Simulation summary

Crystal  Symmetry  System  experimental value  Theory  Remark  Result
cubic Cu₇Ge  Fm3̄m  -  -  vdW-DF  -  average volume per atom 13.2 Å³ per atom
paratellurite (tellurium dioxide)  -  uniaxial strain ε = +1.2% along [100]  unstrained TeO2 (alpha, tetragonal paratellurite, P41212): electronic permittivity 5.38 (single crystal, along c, 300 K, FT-IR reflectance); unstrained TeO2 (paratellurite, P41212): refractive index 2.41 (single crystal)  GGA-PBEsol  -  lowest zone-center optical phonon frequency (negative if imaginary) 63.07 cm⁻¹; one-third of the trace of the high-frequency dielectric tensor 6.014; isotropically averaged refractive index n(λ → ∞) 2.452
trigonal ordered Cd₀.₅Mg₀.₅S₀.₅Se₀.₅  P3m1  -  -  GGA-PBEsol  doubtful  static dielectric constant κ 8.5
orthorhombic Ge₂HfNbTa₂  Cmcm  at 2.5 GPa  -  r²SCAN  -  distance from hafnium to the furthest atom in its first coordination sphere 2.756 angstrom; ΔV/V0 -1.380 %
cubic MoNb₂Ti  Fm3̄m  same cell size and shape as Nb₂WMo  -  HSE  -  density of states within about 0.2 eV of the Fermi energy 1.195 states/eV per atom; mean Fermi speed 5.362 10⁵ m/s
rhombohedral zinc germanium arsenide  R3m  same cell size and shape as ZnSnAs₂  -  GGA-PBEsol  doubtful  intraband plasma frequency ωp (isotropic average) 2.082 eV; in-plane Drude plasma frequency 2.197 eV
rhombohedral AlInO₃  R3m  +1.5% strain along [112̄0], no Poisson relaxation  -  r2SCAN+rVV10  -  calculated min. direct gap 3.006 eV
orthorhombic Al₄CuNi₃  Cmmm  -  -  GGA-PBEsol  -  density of states within about 0.2 eV of the Fermi energy 0.319 states/eV per atom; G_Hill 77.07 GPa; VRH Young's modulus 199.8 GPa; VRH Poisson's ratio 0.296; polycrystalline P-wave velocity 6.646 km/s; aggregate shear-wave velocity VS 3.577 km/s
tetragonal AsInPd₅  P4/mmm  -  -  HSE  -  density of states within about 0.2 eV of the Fermi energy 0.139 states/eV per atom
MgGa2Se3Te  P1  +0.75% uniaxial strain along [010]  -  r²SCAN  -  calculated electronic band gap 2.20 eV
trigonal CdO₃Zn₂  P31m  -  -  HSE  -  calculated electronic band gap 1.77 eV
trigonal AlBGaP₃  P3m1  -  -  r²SCAN  -  average volume per atom 17.5 Å³ per atom
orthorhombic La₂O₄SeTeY₂  Amm2  biaxial ε∥ = +1%, (001) plane  -  GGA-PBEsol  -  ΔE vs. the undeformed cell 2.253 meV per atom; avg. in-plane stress (+ = tension) 1.835 GPa
monoclinic Br₂CdClNa  P2₁/m  -  -  WC  -  conduction-band effective mass 0.36 m_0
orthorhombic ordered Si₀.₅Ge₀.₅  Fmmm  at 2 GPa  Si0.5Ge0.5 (diamond-type random alloy, Fd-3m): highest zone-centre phonon 490 cm⁻¹ (film, 300 K, Raman scattering)  GGA-PBEsol  without LO-TO splitting  maximum zone-center phonon frequency (no LO-TO splitting) 500 cm⁻¹
tetragonal Al₂ScSi  I4/mmm  -  -  HSE  without LO-TO splitting  maximum zone-center phonon frequency (no LO-TO splitting) 355 cm⁻¹
KRbNa2ZrTe4  P2  -  -  r²SCAN  -  average volume per atom 43.0 Å³ per atom
NiCu3Ag2  P-3m1  +2% uniaxial strain along [0001]  -  HSE  -  lowest zone-center optical phonon frequency (negative if imaginary) 40.55 cm⁻¹
tetragonal AlTa₂W  P4/mmm  -  -  HSE  -  density of states within about 0.2 eV of the Fermi energy 0.364 states/eV per atom; mean Fermi speed 4.258 10⁵ m/s
rhombohedral GdO₂Rb  R3̄m  -  -  SevenNet-0 (machine-learned potential)  without LO-TO splitting  maximum zone-center phonon frequency (no LO-TO splitting) 474 cm⁻¹
trigonal Cd₅MgS₄Se₂  P3̄m1  -  -  r²SCAN  without LO-TO splitting  maximum zone-center phonon frequency (no LO-TO splitting) 323 cm⁻¹
monoclinic ordered Zr₀.₅Ti₀.₅Te₂  P2/m  shear strain of +3.6% between the [010] and [100] directions  -  rVV10  doubtful  density of states within about 0.2 eV of the Fermi energy 0.384 states/eV per atom
TaNbW2  Fm-3m  -  -  HISS  -  calculated electronic band gap 0.00 eV
trigonal KPSn  P3m1  -  -  ωB97X  -  calculated electronic band gap 5.71 eV